- MgCd₂ZnS₄ (space group P3m1), +1.6% strain along [112̄0], no Poisson relaxation: PET-OMat-S (machine-learned potential) strain energy 1.544 meV per atom, axial stress under uniaxial loading (tensile positive) 1.273 GPa
- ZrSi₃O₈ (space group Cmmm), using the GeSi₃O₈ cell parameters: DFT-PBE calculated band gap E_g 3.24 eV
- Fe5Co2PdNi2 (space group P4/mmm), +1.5% uniaxial strain along [001], other dimensions held: EAM (force field) (remark: doubtful: it relaxed to a cell whose proportions differ from the given one's by over 8%) strain energy 1.307 meV per atom, axial stress under uniaxial loading (tensile positive) 2.352 GPa
- Cu₂ScGaO₄ (space group P3̄m1): DFT (LDA) m_e* 0.48 m₀
- AsGa2AlN4 (space group P-4m2), at 3 GPa: DFT-PBEsol length of lattice vector a 3.193 Å, lattice parameter c 9.329 Å, ρ 5.191 g/cm³, mean distance to the closest neighbouring atom 1.948 Å, min. As–1NN distance 2.137 Å, d_max from As to its first coordination shell 2.137 Å
- PbCdH₄ (space group P4/mmm), at 4 gigapascals: DFT-PBE D(E) averaged from about 0.2 eV below to about 0.2 eV above E_F 0.094 states/eV per atom
- LiLaAu₄Ge₄ (space group P4mm): DFT-PBEsol calculated band gap E_g 0.00 eV
- CuP₂BiSe₆ (space group P3̄1c), under uniaxial strain of +1.5% in the [112̄0] direction: PBE+D3(BJ) mean atomic volume 23.9 Å³ per atom; vs experiment: unstrained CuP2BiSe6 (P-31c): volume = 24.57 Å³/atom (293 K, diffraction)
- Ru3Al (space group Fm-3m), at 12 GPa: DFT (LDA) magnetic moment 0.00 Bohr magnetons per atom
- SrZn₂PAs (space group P3m1): DFT (LDA) mean atomic volume 20.1 Å³ per atom
- In₃GaTeSe₃ (space group P3m1), under uniaxial strain of -3.6% in the [11̄00] direction: PBE+D3(BJ) length of lattice vector a 3.947 Å, lattice parameter c 16.75 Å, ρ 5.593 g/cm³, mean distance to the closest neighbouring atom 2.628 Å, min. In–1NN distance 2.618 Å, d_max from In to its first coordination shell 2.799 Å
- MnFePt₆ (space group P4/mmm), under uniaxial strain of +0.5% in the [110] direction: DFT-r2SCAN length of lattice vector a 3.905 Å, lattice parameter c 7.810 Å, ρ 17.87 g/cm³, mean distance to the closest neighbouring atom 2.743 Å, min. Pt–1NN distance 2.740 Å, d_max from Pt to its first coordination shell 2.783 Å
- CaSrZr₂O₆ (space group P4/mmm): rigid-ion Morse (force field) elastic stiffness coefficient c44 65.51 GPa, ν_H 0.272, longitudinal wave velocity of the polycrystalline aggregate 8.147 km/s, isotropic aggregate V_S 4.558 km/s, Debye temperature Θ_D from the average sound velocity 623.7 K
- CuPt-ordered In₀.₅Ga₀.₅Sb: TPSS N(E_F) 0.008 states/eV per atom
- ScGaAl₂O₆ (space group R3): GW (G0W0@PBEsol) calculated minimum vertical band gap 6.254 eV
- tin disulfide (SnS₂), two-dimensional (2D) nanosheet: PW91 calculated band gap E_g 1.56 eV